Calculations on FeSi2 [C2/m] with MACE-MPA-0 (machine-learned potential) yield a compression modulus of 152 GPa. As measured, FeSi2 (Cmce) has a bulk modulus of 243.5 GPa.
Calculations on wurtzite zinc(II) selenide [P6_3mc, no. 186] (+3% uniaxial strain along [11-20]) with GLLB-SC yield a me* of 0.12 m_e. In experiments on unstrained ZnSe (zincblende, F-43m), the electron mass is 0.14 m_e (300 K).
With DFT (PBEsol), we obtain for HfZrNbSe6 [P3m1, no. 156] a formation enthalpy of -0.79 eV per atom.
With MACE-MPA-0 (machine-learned potential), we obtain for Ti3Co2NiSi3 [Amm2] a volume per atom of 13.0 Å³ per atom.
With r2SCAN meta-GGA, we obtain for Mn2Co4SiGe [P4/mmm, no. 123] a density of states within about 0.2 eV of the Fermi energy of 0.291 states/eV per atom, a spin polarization near the Fermi level of 92.91 %, a GH of 117.4 GPa, an E_Hill of 299.9 GPa, a C11 of 406.8 GPa and a C12 of 94.74 GPa.
With vdW-DF-C09, we obtain for BaFeSb2O6 [R3, no. 146] (remark: doubtful: it relaxed to a cell whose proportions differ from the given one's by over 8%) a largest atomic spin magnetic moment of 3.711 μB.
Calculations on LaY5As6 [C2/m, no. 12] with PET-MAD-S 1.6 (machine-learned potential) yield a GH of 51.66 GPa, an E_Hill of 124.8 GPa, a Poisson's ratio νH in the Hill approximation of 0.208, an isotropic aggregate VP of 4.995 km s⁻¹, an aggregate shear-wave velocity VS of 3.033 km s⁻¹ and a Debye temperature (elastic) of 339.2 K.
With PET-OMAD-S (machine-learned potential), we obtain for YVSe4 [I4_1/a, no. 88] a volume per atom of 24.1 Å³ per atom.
Calculations on NaTi2O4 [Pnma] with r2SCAN meta-GGA yield a volume per atom of 10.5 Å³ per atom. In the lab, it shows a volume of 10.51 Å³/atom (diffraction).
With WC, we obtain for BaSrMg5Hg5 [Pmmm, no. 47] a density of states within about 0.4 eV of the Fermi energy of 0.512 states/eV per atom.
Calculations on Pt6CuSb [P4/mmm, no. 123] (P4/mmm order with 33% unlike pairs) with MACE-MPA-0 (machine-learned potential) yield a volume per atom of 15.8 Å³ per atom.
Calculations on α-molybdenum diboride [P6/mmm, no. 191] with r2SCAN meta-GGA yield a compression modulus of 314 GPa. Measurements on it find a bulk modulus of 317 GPa (powder, synchrotron XRD in a diamond anvil cell to 32.1 GPa).